Task: estimate the HSE06@PBE result for ordered Ge0.5Sn0.5Si2N4 (Pm, No. 6).
Answer: calculated energy band gap 4.21 eV

Q: What does WC give for InGaAlP3 (P3m1, No. 156)?
A: The calculated energy band gap is 1.06 eV.

Task: estimate the PBE result for the (110) RhPt surface (P4/mmm, No. 123) (5.8 Å thin film).
Answer: calculated energy band gap 0.00 eV

Task: estimate the HSE06 result for titania (Pnma, No. 62).
Answer: calculated energy band gap 4.74 eV
In experiments on TiO2 (phase not stated), the band gap is 3.1 eV (298 K).

Task: estimate the WC result for the (001) In2WO6 surface (P42/mnm, No. 136) (9.6 Å thin film).
Answer: calculated energy band gap 1.29 eV

Task: estimate the HSE06@PBE result for the (11-20) alpha-lithium aluminum oxide surface (5.7 Å thin film).
Answer: calculated energy band gap 5.17 eV

Task: estimate the LDA result for wurtzite zinc(II) selenide.
Answer: calculated energy band gap 1.25 eV
When ZnSe (P63mc) is measured, the band gap is 2.8 eV (wurtzite, 0 K, direct).

Q: What does HSE06@PBE give for SrCaHfGeO6 (F-43m)?
A: The calculated energy band gap is 6.42 eV.

Q: What does HSE06@PBE give for the (110) surface of ZrSiO4 (I41/amd) (7.0 Å film)?
A: The calculated energy band gap is 6.34 eV.
When bulk ZrSiO4 (I41/amd) is measured, the band gap is 7.1 eV (estimate from synchrotron-excited luminescence spectra).

Task: estimate the r2SCAN result for the (001) trirutile magnesium tantalate surface (18.4 Å thin film).
Answer: calculated energy band gap 3.16 eV
In experiments on MgTa2O6 (P42/mnm), the optical gap is 4.28 eV (at an unstated temperature, from the absorption edge in transmission, on a single crystal).

Q: What does rev-vdW-DF2 give for the (11-20) surface of PbSnSSe (R3m) (4.2 Å film)?
A: The calculated energy band gap is 1.27 eV.

Task: estimate the PBEsol result for B3InP2As2 (P1, No. 1).
Answer: calculated energy band gap 0.00 eV